Task: estimate the r2SCAN result for a neutral Zn vacancy (site 2 of 6) in Zn6S4SeTe [Cm] (36-atom cell, from the pure elements).
Answer: E_f 2.43 eV

Q: What does HISS give for a Cd(Zn) center (site 2 of 4) in trigonal HgZn2SeTe2 [P3m1] (site fraction 1/12)?
A: The theoretical maximum gap around the Fermi energy is 0.766 eV and the theoretical energy of the lowest unoccupied state relative to the highest occupied state is 0.766 eV.

Q: What does r2SCAN give for a neutral N vacancy (site 3 of 3) in HfZr2N3 [P-6m2] (48-atom cell)?
A: The mean outward NN displacement Δr around the defect is 0.034 Å and the maximum host-atom displacement is 0.076 Å.

Task: estimate the PBEsol result for the orthorhombic Ca2PtP (010) surface [Amm2] (slab thickness = 8.6 Å).
Answer: E_surf 0.87 J m-2

Task: estimate the HSE06 result for the monoclinic AgCu9 (010) surface [C2/m] (slab thickness = 5.4 Å).
Answer: work function φ 4.32 eV

Q: What does DD-RSH-CAM give for a S(N) center (site 3 of 3) in orthorhombic Mg2LaNbN4 [Pmn2_1] (site fraction 1/16)?
A: The theoretical maximum gap around the Fermi energy is 1.877 eV, the theoretical energy of the lowest unoccupied state relative to the highest occupied state is 1.351 eV, the total spin moment ms of the cell is 1 Bohr magnetons and the highest spin magnetic moment among all atomic sites is 0.259 Bohr magnetons.

Q: What does PBEsol give for rhombohedral YZrN2 [R-3m]?
A: The lowest zone-centre optic mode frequency (negative when imaginary) is 161.8 cm⁻¹.

Q: What does r2SCAN give for tetragonal LaTa2Fe3 [P4/mmm] (remark: doubtful: the cells may be in different spin or electronic states, so their differences needn't come from the stated change)?
A: The mean nearest-neighbour distance is 2.623 Å and the minimum nearest-neighbour distance is 2.502 Å.

Task: estimate the LDA result for α-cristobalite GeO2.
Answer: ΔHf -1.88 eV/atom
In experiments on GeO2 (P3121), the formation enthalpy is -550 kJ/mol (298 K, thermochemical tables).

Q: What does r2SCAN+SOC give for a neutral V(Ru) center (6-fold site) in rhombohedral Ta6Ru7 [R-3m] (52-atom supercell)?
A: The average DOS within approximately ±0.4 eV of the Fermi level is 1.051 states/eV per atom.

Q: What does HSE06 give for the (11-20) surface of CdGaAsS [R3m] (16.2 Å film)?
A: The theoretical Eg^dir is 1.868 eV.

Q: What does LDA give for a freestanding sheet of orthorhombic CrSeI [Pmmn] (3-layer stack)?
A: The highest spin magnetic moment among all atomic sites is 2.921 Bohr magnetons.